Computed values

formula; symmetry; system; method; result; experiment
diamond (carbon); -; +0.8% biaxial strain parallel to (001); AIREBO (force field); "energy difference ΔE with respect to the unstrained lattice 2.654 meV atom⁻¹; average in-plane stress (tensile positive) 9.260 GPa"; -
xenotime YPO4; I41/amd; -; PBEsol; "arithmetic mean of the Voigt and Reuss shear moduli 63.94 GPa; Hill-averaged Young's modulus 167.5 GPa; elastic constant C11 271.3 GPa; elastic constant C12 31.29 GPa; elastic constant C13 97.68 GPa"; -
Al4P3As; R3m; -; PET-MAD-S 1.6 (machine-learned potential); V/N 21.1 Å³/atom; -
Li3Ga2; R-3m; -; r2SCAN; bulk resistivity at room temperature 12.3 micro-ohm cm; -
CoAl5; P2/m; -; MACE-MPA-0 (machine-learned potential); V/N 14.6 Å³/atom; -
NaYS2 (sodium yttrium sulfide); R-3m; -; PBEsol; calculated band gap 2.14 eV; NaYS2 (R-3m): band gap 4.01 eV (doped, band edge in photoluminescence excitation)
K2CaMgF6; Fm-3m; -; PBEsol; V/N 14.7 Å³/atom; -
Cu (copper); -; +3% uniaxial strain parallel to [111]; PBE+D3; "density of states within about 0.2 eV of the Fermi energy 0.295 states/eV per atom; mean Fermi speed 11.03 10⁵ m/s; direction-averaged ωp 9.068 eV; ħω_p,ab 9.083 eV; c-axis Drude plasma frequency 9.038 eV; orientation-averaged ρλ product 6.630 10⁻¹⁶ Ω m²"; unstrained Cu (Fm-3m): plasma energy 9.04 eV (unscreened Drude value), plasma energy 8.88 eV (Drude fit to measured dielectric function), plasma energy 8.76 eV (Drude fit to optical data)
vacancy-ordered double perovskite cesium titanium(IV) chloride; -; +1.6% biaxial strain parallel to (001); PET-OMAD-S (machine-learned potential); "energy difference ΔE with respect to the unstrained lattice 0.870 meV atom⁻¹; average in-plane stress (tensile positive) 0.285 GPa"; -
rocksalt strontia; -; -; PBEsol; K0 94 GPa; bulk modulus 91.21 GPa (rock salt, single crystal, 298 K, adiabatic, ultrasonic pulse)
CdBeSSe; R3m; -; PBEsol; Debye temperature (elastic) 293.9 K; -
KYS2; R-3m; -; LDA; K0 53 GPa; -
Cd3SnTe4; P4/mmm; -; revPBE; density of states within about 0.2 eV of the Fermi energy 0.262 states/eV per atom; -
B2 TiRu; -; -; PBEsol; Debye temperature (elastic) 500.6 K; -
rocksalt scandium monosulphide; Fm-3m; -; RPBE; V/N 18.3 Å³/atom; volume 17.23 Å³/atom (diffraction)
WSi2C3; P3m1; -; PBEsol; enthalpy of formation 0.12 eV/atom; -
NbWGe4; P4/mmm; -; r2SCAN; calculated band gap 0.00 eV; -
GaAs (gallium(III) arsenide); -; +1.5% uniaxial strain parallel to [001]; GFN1-xTB (tight binding); V/N 24.2 Å³/atom; unstrained GaAs (F-43m): volume 22.59 Å³/atom (diffraction)
Nb3VN4; P-6m2; -; PBEsol; density of states within about 0.2 eV of the Fermi energy 0.273 states/eV per atom; -
rock-salt LiCl; Fm-3m; -; r2SCAN+D3(BJ); V/N 16.2 Å³/atom; volume 17.00 Å³/atom (diffraction)
K2MgC2O6; R-3m; -; r2SCAN; "crystallographic density Dx 2.811 g/cm³; average nearest-neighbor distance 1.627 Å; unit-cell parameter a 5.157 Å; lattice parameter c 17.13 Å; average of the 6 shortest interatomic distances from the Mg site 2.085 Å"; density 2.671 g/cm³ (single crystal), a = 5.154, c = 17.288 Å (single crystal, synchrotron single-crystal XRD)
AlIn3N4; Cm; -; PBEsol; V/N 14.1 Å³/atom; -
CdS (cadmium(II) sulfide); P63mc; in the unit cell of CdSe; LDA; calculated min. direct gap 0.722 eV; unstrained CdS (wurtzite, P63mc): band gap 2.42 eV (at Γ)
ordered Sc0.5In0.5N; P-4m2; +1.2% uniaxial strain parallel to [001]; GW (G0W0@PBEsol); calculated min. direct gap 2.749 eV; -
TiNi2Ga; Fm-3m; in the unit cell of TiNi2Sn; PBEsol; "average nearest-neighbor distance 2.615 Å; average of the 8 shortest interatomic distances from the Ga site 2.615 Å"; -
KLaS2 (potassium lanthanum sulfide); R-3m; -; PBEsol; electron effective mass 0.66 m_e; -
MgHgS2; P-4m2; +2% biaxial strain in the (001) plane; HSE06@PBE; calculated band gap 2.12 eV; -
Li2PdO2; Immm; -2.25% uniaxial strain parallel to [010]; PBEsol; calculated band gap 1.16 eV; -
GaAl2NP2; P3m1; -2.25% biaxial strain parallel to (0001); PBEsol; "energy difference ΔE with respect to the unstrained lattice 11.69 meV atom⁻¹; average in-plane stress (tensile positive) -5.071 GPa"; -
ordered Sn0.25Si0.75; P-4m2; -; PBEsol; "elastic constant C44 56.30 GPa; Hill-averaged Poisson ratio 0.244; calculated Vickers hardness (empirical relation) 7.087 GPa; longitudinal wave velocity of the polycrystalline aggregate 6.179 km/s; S-wave velocity of the polycrystalline material 3.595 km/s; Debye temperature (elastic) 416.3 K"; -
w-boron nitride; -; -; PBEsol; electron effective mass 0.41 m_e; -
Ca2ZnN2; I4/mmm; -; optB88-vdW; calculated band gap 0.72 eV; optical gap 1.6 eV (roughly, an indirect gap, at 300 K, by diffuse reflectance, on a polycrystal)